Simulation summary

1. B2NAs (P-3m1): GFN1-xTB (tight binding) (remark: doubtful: it relaxed to a cell whose proportions differ from the given one's by over 8%) density of states within about 0.2 eV of the Fermi level 0.155 states/eV per atom
2. Ce2AsO2 (I4/mmm): GGA-PBEsol density of states within about 0.2 eV of the Fermi level 1.713 states/eV per atom, spin polarisation near the Fermi level 94.71 %, largest spin moment on one atom 0.507 μB
3. KCuH2S2 (P-4m2), under 8 GPa pressure: GGA-PBEsol density of states within about 0.2 eV of the Fermi level 0.015 states/eV per atom
4. MoVS4 (P-6m2): WC density of states within about 0.2 eV of the Fermi level 0.391 states/eV per atom, spin polarisation near the Fermi level -27.38 %, largest spin moment on one atom 0.538 μB
5. Sr2RuO2S2 (I4/mmm): GGA-PBEsol density of states within about 0.2 eV of the Fermi level 0.538 states/eV per atom, spin polarisation near the Fermi level -26.12 %, largest spin moment on one atom 1.131 μB
6. Nb4AlN5 (C2/m), -2% biaxial strain in the (100) plane: GGA-PBE density of states within about 0.2 eV of the Fermi level 0.339 states/eV per atom, mean in-plane stress, positive in tension -7.946 GPa
7. CaMnBi2 (P4/nmm): r²SCAN density of states within about 0.2 eV of the Fermi level 0.152 states/eV per atom, largest spin moment on one atom 3.939 μB; vs experiment: ordered moment 3.73 μB (for Mn, at 10 K, by neutron diffraction, on a powder)
8. yttrium(III) nitride (Fm-3m), constrained to the ScN lattice: PBEsol+SOC (remark: doubtful) density of states within about 0.2 eV of the Fermi level 0.047 states/eV per atom
9. Co2Ni (Cm), uniaxial [001] strain of +1%: vdW-DF-cx density of states within about 0.2 eV of the Fermi level 0.968 states/eV per atom, spin polarisation near the Fermi level -68.34 %, largest spin moment on one atom 1.620 μB
10. Y2MnAlO6 (R-3): GGA-PBE density of states within about 0.2 eV of the Fermi level 0.394 states/eV per atom, spin polarisation near the Fermi level 100 %, largest spin moment on one atom 3.582 μB
11. CuPt7 (Fm-3m): WC (remark: doubtful) density of states within about 0.2 eV of the Fermi level 1.162 states/eV per atom
12. AgV2Sb3 (P-4m2): GGA-PBE density of states within about 0.2 eV of the Fermi level 0.536 states/eV per atom, spin polarisation near the Fermi level -6.87 %, largest spin moment on one atom 0.860 μB
13. GeSnCSe (R3m), at 2 GPa: SCAN density of states within about 0.2 eV of the Fermi level 0.361 states/eV per atom, mean Fermi velocity 7.899 10⁵ m/s
14. Ag4AsI (I4/mmm): DFT-LDA density of states within about 0.2 eV of the Fermi level 0.366 states/eV per atom
15. WPtS2Se2 (P2/m): DFT-LDA density of states within about 0.2 eV of the Fermi level 0.551 states/eV per atom
16. KWN2F (P4/mmm), constrained to the RbWN2F lattice: r²SCAN density of states within about 0.2 eV of the Fermi level 0.324 states/eV per atom
17. Co3Ag3Sn2 (Pmm2): SCAN density of states within about 0.2 eV of the Fermi level 0.499 states/eV per atom, spin polarisation near the Fermi level -40.41 %, largest spin moment on one atom 1.840 μB
18. VSnSe4 (P-3m1): r2SCAN+rVV10 density of states within about 0.2 eV of the Fermi level 0.442 states/eV per atom, spin polarisation near the Fermi level 71.57 %, largest spin moment on one atom 1.529 μB
19. AlWCN (P3m1): WC density of states within about 0.2 eV of the Fermi level 0.243 states/eV per atom, mean Fermi velocity 4.028 10⁵ m/s
20. HfMoN2 (P-6m2): GGA-PBEsol density of states within about 0.2 eV of the Fermi level 0.440 states/eV per atom, mean Fermi velocity 4.649 10⁵ m/s
21. RuIrNiAl3 (P4mm): GGA-PBEsol density of states within about 0.2 eV of the Fermi level 0.282 states/eV per atom
22. nickel monoaluminide (R-3m): GGA-PBE density of states within about 0.2 eV of the Fermi level 0.729 states/eV per atom, Drude plasma energy (mean over directions) 5.641 eV, Drude plasma energy (in the basal plane) 5.660 eV, Drude plasma energy (along c) 5.603 eV, resistivity times mean free path, ρλ (mean over directions) 8.098 10⁻¹⁶ Ω m², resistivity times mean free path, ρλ (in the basal plane) 7.764 10⁻¹⁶ Ω m²
23. Ba4TlCdSn2 (R-3m), constrained to the Ba4HgCdSn2 lattice: r²SCAN density of states within about 0.2 eV of the Fermi level 0.688 states/eV per atom
24. GaBNP (P3m1), under 4 GPa pressure: DFT-LDA density of states within about 0.2 eV of the Fermi level 0.162 states/eV per atom, mean Fermi velocity 11.86 10⁵ m/s
25. Sr2TiFeO6 (P4/mmm): r²SCAN density of states within about 0.2 eV of the Fermi level 0.090 states/eV per atom, spin polarisation near the Fermi level 24.83 %, largest spin moment on one atom 2.995 μB
26. Co3Cu2 (P3m1), +2% (0001) biaxial strain, out-of-plane dimension fixed: GGA-PBE density of states within about 0.2 eV of the Fermi level 0.850 states/eV per atom, spin polarisation near the Fermi level -60.93 %, largest spin moment on one atom 1.668 μB, mean in-plane stress, positive in tension 7.681 GPa
27. NaBa6Sc (P-6m2): PW91 density of states within about 0.2 eV of the Fermi level 1.976 states/eV per atom
28. TiNbGa2 (Pmmm), (001) plane strained biaxially by -2.25%: GGA-PBEsol density of states within about 0.2 eV of the Fermi level 0.468 states/eV per atom, mean Fermi velocity 4.963 10⁵ m/s, energy relative to the unstrained cell 14.83 meV/atom
29. L12 AgPt3, uniaxial [001] strain of -1.5%: GGA-PBE density of states within about 0.2 eV of the Fermi level 0.965 states/eV per atom, mean Fermi velocity 4.027 10⁵ m/s, energy relative to the unstrained cell 1.216 meV/atom, uniaxial stress, positive in tension -1.600 GPa
30. TaO2, sheet: r²SCAN density of states within about 0.2 eV of the Fermi level 0.845 states/eV per atom
31. Cu2MnSn (Cmcm), (100) plane strained biaxially by -2.25%: SCAN density of states within about 0.2 eV of the Fermi level 0.397 states/eV per atom, spin polarisation near the Fermi level -33.78 %, largest spin moment on one atom 3.884 μB; vs experiment: unstrained Cu2MnSn (Heusler, Fm-3m): ordered moment 4.1 μB (for Mn)
32. face-centered cubic cobalt metal: GGA-PBE density of states within about 0.2 eV of the Fermi level 1.192 states/eV per atom, mean Fermi velocity 3.674 10⁵ m/s, spin polarisation near the Fermi level -74.48 %, largest spin moment on one atom 1.642 μB; vs experiment: Co (cubic close-packed (fcc), nanocrystalline, Fm-3m): ordered moment 1.8 μB (film, 21.6 nm, for Co, 300 K, SQUID magnetometry)